With Tersoff (force field), we obtain for Ge3Si (C2/m) ((100) biaxial strain, ε = -1.6%) a min. optical phonon freq. at Γ (imag. as negative) of 163.1 cm⁻¹.
Calculations on WNbTe4 (P-6m2) (uniaxial strain ε = +1.2% along [1-100]) with rev-vdW-DF2 yield an average transverse strain of -0.313 %.
With PET-MAD-S 1.6 (machine-learned potential), we obtain for SiGe7 (Amm2) (-1% uniaxial strain along [010]) (remark: without LO-TO splitting) an ω_max(Γ) of 380 cm⁻¹.
With SevenNet-l3i5+D3(BJ) (machine-learned potential), we obtain for SnZnO2 (P4mm) (remark: without LO-TO splitting) an ω_max(Γ) of 499 cm⁻¹.
With DFT (PBE), we obtain for SnCdO3 (R32) (+3% biaxial strain parallel to (11-20), zero out-of-plane strain) (remark: doubtful: the gap is so narrow that the bands may be inverted) an electron band mass of 0.12 m_e.
With rigid-ion Morse (force field), we obtain for ZnMgO2 (P3m1) ((0001) biaxial strain, ε = +2.4%) an E(ε) − E(0) of 4.697 meV atom⁻¹ and an average in-plane stress (tensile positive) of 1.846 GPa.
With DFT (PBEsol), we obtain for Al3As2Sb (P3m1) (uniaxial strain ε = -0.75% along [0001]) an a of 4.138 Å, a lattice parameter c of 10.06 Å, a ρ_calc of 3.924 g/cm³, a mean distance to the closest neighbouring atom of 2.486 Å, a shortest center-to-vertex distance in the As coordination polyhedron of 2.453 Å and a longest As–X distance (X = first-shell neighbor) of 2.504 Å.
Calculations on Ge3As4 (P-43m) with PET-OMat-S (machine-learned potential) yield a V/N of 24 Å^3/atom.
Calculations on GaInP2 (P-4m2) (in the unit cell of InGaAs2) with DFT (PBEsol) (remark: without LO-TO splitting) yield an ω_max(Γ) of 292 cm⁻¹. As measured, unstrained GaInP2 (alloy, F-43m) has a highest zone-centre phonon of 372 cm⁻¹ (infrared transmission).
With DFT (PBEsol), we obtain for SnZrSr2O6 (Fm-3m) a min. optical phonon freq. at Γ (imag. as negative) of -168.9 cm⁻¹.
Calculations on scacchite (MnCl2) (R-3m) with HSE03 (remark: not the ground state) yield a net magnetization of 1.7 μB per atom.
With DFT (PBEsol), we obtain for CuPt-type GaInAs2 (-1.5% biaxial strain parallel to (0001), zero out-of-plane strain) a mean distance to the closest neighbouring atom of 2.484 Å, a shortest center-to-vertex distance in the As coordination polyhedron of 2.443 Å and a longest As–X distance (X = first-shell neighbor) of 2.611 Å.